Computed values

Compound	Symmetry	Functional	Volume [Å³ per atom]	lab value
osmium(V) fluoride (OsF₅)	P2₁/c, no. 14	r²SCAN+rVV10	13.0	volume 13.53 Å³/atom (diffraction)
Cs₂Pd₃P₄O₁₄	Cmc2₁, no. 36	r²SCAN	17.1	volume 16.75 Å³/atom (298 K, diffraction)
BaSbF₇	P2₁/c, no. 14	r²SCAN	15.4	-
Co2Fe3Nb(PO4)6	R3	r²SCAN+U	12.2	-